## WReTe4 (space group R3m)
DFT-LDA results
density of states within about 0.2 eV of the Fermi level: 0.638 states/eV per atom

## indium orthotantalate (space group No. 12)
HSE06 hybrid DFT results
computed band gap: 5.18 eV

## Pb$_{7}$Sn$_{3}$ (space group No. 12), +2% (001) biaxial strain
PET-OMAD-S (machine-learned potential) results
lowest optical phonon at the zone centre (negative if imaginary): 21.29 cm⁻¹

## ordered Si$_{0.25}$Ge$_{0.75}$C (space group No. 6)
rSCAN results
remark: doubtful: it includes the strain energy of another functional's geometry
formation energy: 0.88 eV per atom

## SrPd$_{2}$SiAs (space group No. 107)
HSE06 hybrid DFT results
volume: 18.9 Å³ per atom

## Au$_{4}$Ag (space group No. 139)
HSE06 hybrid DFT results
formation energy: -0.02 eV per atom

## CdSiF$_{6}$ (space group No. 148)
DFT-LDA results
mean electronic relative permittivity: 2.261
long-wavelength refractive index (mean over directions): 1.504
birefringence (extraordinary less ordinary index): 0.011

## ordered Sc$_{0.5}$In$_{0.5}$N (space group No. 160), -1% (0001) biaxial strain
DFT-LDA results
computed band gap: 1.53 eV

## LiZrPtIn (space group No. 216)
DFT (PBEsol) results
volume: 16.8 Å³ per atom

## Al$_{3}$As$_{2}$Sb (space group No. 119), +0.75% (110) biaxial strain
r2SCAN meta-GGA results
strain normal to the (110) plane: -0.711 %

## Ba$_{2}$TiNbO$_{6}$ (space group No. 225)
DFT (PBEsol) results
volume: 13.0 Å³ per atom

## Fe$_{6}$Al$_{3}$VSi$_{2}$ (space group No. 65)
DFT (PBEsol) results
remark: without LO-TO splitting
highest zone-center phonon: 400 cm⁻¹

## vanadium metal (space group No. 229)
DFT (PBEsol) results
volume: 12.9 Å³ per atom
expt.: volume = 13.72 Å³/atom (diffraction)

## ZrPtNi4 (space group F-43m), at 5 GPa
HSE03 results
volume: 12.4 Å³ per atom

## NaAgZnSiTe$_{4}$ (space group No. 82)
PET-OMat-S (machine-learned potential) results
volume: 32.3 Å³ per atom

## In$_{3}$Bi$_{2}$ (space group No. 164), lattice parameters set to In$_{3}$Sb$_{2}$ values
DFT (PBEsol) results
remark: without LO-TO splitting
highest zone-center phonon: 111 cm⁻¹